Calculated properties

r²SCANh gives Zn₁₅PtO₁₆ in Cm, No. 8 a theoretical band gap E_g of 1.43 eV.
r2SCAN gives Li₃Sr₂Sn₅ in Ibam, No. 72 a theoretical band gap E_g of 0.00 eV.
r²SCANh gives Mg₂₈CdZn₂SnO₃₂ in I4/mmm, No. 139 a theoretical band gap E_g of 2.42 eV.
HSE06 gives LiH9C5O2 in P21/c a theoretical band gap E_g of 7.08 eV.
DD-r²SCANH with spin-orbit coupling gives HgBeS2 in I-42d a theoretical band gap E_g of 2.81 eV.
HSE06 predicts that DyUN₂ in R3̄m, No. 166 (remark: 4f levels left out) has a theoretical band gap E_g of 0.00 eV.
r2SCAN predicts that Li3BaIn9 in C2/m has a theoretical band gap E_g of 0.00 eV.
PBEsol predicts that Ta₅B₆ in Cmmm, No. 65 has a theoretical band gap E_g of 0.00 eV.
G0W0 with spin-orbit coupling gives In₂S₃ in I4₁md, No. 109 a theoretical band gap E_g of 3.41 eV. In experiments on In2S3 (I41/amd), the band gap is 2.12 eV (powder, optical characterisation).
HSE06+D3 gives Ga₂GeTe in I4̄2d, No. 122 a theoretical band gap E_g of 1.27 eV.
r²SCANh gives Al₇SbTe₁₆O₄₄ in P1, No. 1 a theoretical band gap E_g of 3.41 eV.
HSE06+D3 gives Cu2InAlS4 in I-4 a theoretical band gap E_g of 2.26 eV.
r²SCAN+rVV10 gives Li₂MgGeTe₄ in I4̄, No. 82 a theoretical band gap E_g of 1.39 eV.
HSE06 predicts that Ba₅Nb₃O₁₂F in P6₃/m, No. 176 has a theoretical band gap E_g of 6.10 eV.
r2SCAN gives GaAl₄Sb₅ in R3m, No. 160 a theoretical band gap E_g of 1.00 eV. In the lab, Al0.8Ga0.2Sb (alloy, F-43m) shows a band gap of 1.49 eV (300 K, cast ingot, p-type 8.6e17 to 2.8e18 cm-3, optical).
r2SCAN gives Zr₆FeBi₂ in P6̄2m, No. 189 a theoretical band gap E_g of 0.00 eV.
an optimally tuned hybrid with spin-orbit coupling predicts that AgZn₂InTe₄ in I4̄2m, No. 121 has a theoretical band gap E_g of 1.53 eV.
HSE06 predicts that Hg₈Cd₇NbTe₈S₈ in P1, No. 1 has a theoretical band gap E_g of 0.00 eV.
HSE06 predicts that Cu₃Ni₄HfV₁₆O₄₈ in C2, No. 5 has a theoretical band gap E_g of 1.60 eV.
HSE06 gives Bi₄GeS₇ in C2/m, No. 12 a theoretical band gap E_g of 1.11 eV.
HSE06 predicts that BaCu₂Se₂ in Pnma, No. 62 has a theoretical band gap E_g of 1.69 eV. In the lab, it shows a band gap of 1.63 eV (diffuse reflectance).
r²SCAN+U predicts that Rb2MnV2O7 in P42/mnm has a theoretical band gap E_g of 2.74 eV.
HSEsol gives YIn₃₁Te₃₂S₁₆ in Cm, No. 8 a theoretical band gap E_g of 1.87 eV.
HSE06 gives Sc₁₇RuMo₃O₃₆ in P1, No. 1 a theoretical band gap E_g of 1.76 eV.
HSE06 predicts that HfTe₇S₈O₃₂ in P1, No. 1 has a theoretical band gap E_g of 4.22 eV.
HSE06 gives La₈Ga₇AlO₂₄ in P1̄, No. 2 a theoretical band gap E_g of 5.66 eV.
HSE06 gives clerite (MnSb₂S₄) a theoretical band gap E_g of 1.60 eV. When MnSb2S4 (phase not stated) is measured, the band gap is 1.0 eV (600 to 750 K, thermal gap, electrical conductivity).
r2SCAN predicts that Mn₃Ni₅ in Cmmm, No. 65 has a theoretical band gap E_g of 0.00 eV.
HSE06 predicts that BaAgTeF in P4/nmm, No. 129 has a theoretical band gap E_g of 2.51 eV.
HSEsol gives In₂₄Al₇SbP₃₂ in P4̄3m, No. 215 a theoretical band gap E_g of 0.77 eV.
r²SCAN+rVV10 predicts that Y₅InTe₄ in I4/m, No. 87 has a theoretical band gap E_g of 0.00 eV.
HSE06 predicts that KBiP₂S₆ in P2₁, No. 4 has a theoretical band gap E_g of 3.06 eV. Experimentally, KBiP2S6 (P21) has a band gap of 2.3 eV (powder, 295 K, UV-vis diffuse reflectance).